Computed values

With r2SCAN meta-GGA, we obtain for spinel zinc chromite (+1.2% biaxial strain in the (001) plane) (remark: not the ground state) a net magnetic moment of 0.86 μB/atom.
Calculations on Heusler MnCo2Si (#225) (+6.75% shear strain between [110] and [001]) with r2SCAN meta-GGA yield a net magnetic moment of 1.25 μB/atom. When unstrained MnCo2Si (Heusler L2_1, Fm-3m) is measured, the saturation moment per atom is 1.25 μB (low temperature magnetometry).
Calculations on ilmenite-type MnSnO3 (R-3) (+3% biaxial strain in the (0001) plane, other dimensions held) with DFT-LDA yield a net magnetic moment of 0.00 μB/atom.
With r2SCAN meta-GGA, we obtain for a nanosheet of tungsten vanadium telluride (WVTe4) a net magnetic moment of 0.17 μB/atom.
Calculations on cadmium manganese telluride (CdMnTe2) (#8) (-0.75% uniaxial strain along [010]) with PW91 yield a net magnetic moment of 0.00 μB/atom.
Calculations on chromium manganese zinc carbide (Cr3Mn3Zn2C2) (#115) with DFT (PBEsol) (remark: doubtful) yield a net magnetic moment of 0.87 μB/atom.
With DFT (PBE), we obtain for zirconium nickel zinc germanide (Zr2Ni2ZnGe) (#38) a net magnetic moment of 0.14 μB/atom.
With LDA (VWN), we obtain for ruthenium mercury carbide (Ru3HgC) (#221) a net magnetic moment of 0.00 μB/atom.
With PBE+U, we obtain for Mn2Ni2Ta2O9 (P-3c1) a net magnetic moment of 0.00 μB/atom.
Calculations on Eu2HgCd (Fm-3m) with DFT (PBE) yield a net magnetic moment of 3.53 μB/atom.
Calculations on NiAs-type manganese antimonide (#194) with rSCAN yield a net magnetic moment of 1.86 μB/atom. In the lab, it shows a saturation moment per atom of 1.76 μB (NiAs type).
With AM05, we obtain for Co2Pd (P-6m2) a net magnetic moment of 1.28 μB/atom.
Calculations on Be2CrCo intermetallic (#225) with DFT (PBEsol) yield a net magnetic moment of 0.65 μB/atom.
Calculations on calcium titanium manganese oxide (Ca2TiMnO6) (#123) (at 12 GPa) with DFT-LDA (remark: not the ground state) yield a net magnetic moment of 0.30 μB/atom.
With r2SCAN meta-GGA, we obtain for cesium rubidium vanadium oxide (Cs2RbVO3) (#14) a net magnetic moment of 0.00 μB/atom.
Calculations on Mn2CuNiIn8 intermetallic (#89) with PW91 yield a net magnetic moment of 0.01 μB/atom.
With DFT (PBE), we obtain for vanadium tungsten molybdenum sulfide (VW2MoS8) (#156) (at 1.5 GPa) a net magnetic moment of 0.06 μB/atom.
Calculations on CaMnSi (P4/nmm) with DFT (PBEsol) yield a net magnetic moment of 0.59 μB/atom.
Calculations on antiperovskite PtCr3N (spins ferromagnetic) with DFT (PBE) yield a net magnetic moment of 0.28 μB/atom.
Calculations on FeCoPtNi (Pmmm) with DFT (PBE) yield a net magnetic moment of 1.38 μB/atom. Experimentally, Fe0.25Co0.25Ni0.25Pt0.25 (alloy, Fm-3m) has a saturation moment per atom of 1.456 μB (50 K, isothermal magnetization curve).
Calculations on α-manganese sulfide (on the lattice of MnSe) with DFT (PBE) (remark: doubtful) yield a net magnetic moment of 2.37 μB/atom.
Calculations on barium copper molybdenum selenide (Ba2CuMoSe6) (#87) with DFT (PBEsol) yield a net magnetic moment of 0.13 μB/atom.
With DFT (PBEsol), we obtain for a nanosheet of GeCrTe3 a net magnetic moment of 0.60 μB/atom.
Calculations on Fe4SeTe3 (#99) with PBE+D3(BJ) yield a net magnetic moment of 0.98 μB/atom.